Simulation summary

r²SCAN0 run on O8 Pb2 Si1 Sn1 (space group No. 65) finished: calculated smallest valence-to-conduction band gap at the same k-point = 2.294 eV
rVV10 run on Cr1 S4 Se2 W2 (space group No. 156) finished: calculated E_g = 0.59 eV
BLYP run on Pd (palladium) (space group No. 225), +0.8% [111] uniaxial strain finished: mean atomic volume = 16.3 A^3/atom [measured: unstrained Pd (Fm-3m): volume 14.75 Å³/atom (diffraction)]
r²SCAN run on Ag1 I4 Li2 Na1 (space group No. 121) finished: lowest zone-centre optic mode frequency (negative when imaginary) = 35.30 cm⁻¹, average electronic part of the relative permittivity = 3.191, n_∞ (orientational average) = 1.786, linear birefringence (e-ray index minus o-ray index) = 0.025
r²SCAN run on Li2InAlSeS3 (space group Cm) (remark: doubtful) finished: directional harmonic mean hole mass ⟨1/m_h*⟩⁻¹ = 1.345 m_e
PET-OMat-S (machine-learned potential) run on NaYO₂ (sodium yttrium oxide) (space group No. 194) finished: mean atomic volume = 14.4 A^3/atom [measured: NaYO2 (C2/c): volume 13.62 Å³/atom (diffraction)]
SG4 run on Br1 Cd1 F5 K1 Sb1 (space group No. 1) finished: average electronic part of the relative permittivity = 2.600, n_∞ (orientational average) = 1.613
PET-OMat-S (machine-learned potential) run on TaCr2 (space group Fd-3m) finished: mean atomic volume = 13.9 A^3/atom [measured: TaCr2 (P63/mmc): volume 14.11 Å³/atom (diffraction)]
revTPSS run on RhSi2 (space group Fm-3m) finished: mean atomic volume = 15.0 A^3/atom
r²SCAN run on CaGeO (space group P4/nmm) finished: formation energy per atom = -1.77 eV atom⁻¹
GGA-PBEsol run on w-boron nitride, +1% equibiaxial strain in (112̄0) finished: E_strain = 3.552 meV atom⁻¹, half-trace of the in-plane stress tensor (compression negative) = 10.01 GPa
GGA-PBEsol run on Ir1 Ru2 V3 (space group No. 12) finished: bulk elastic modulus = 276 GPa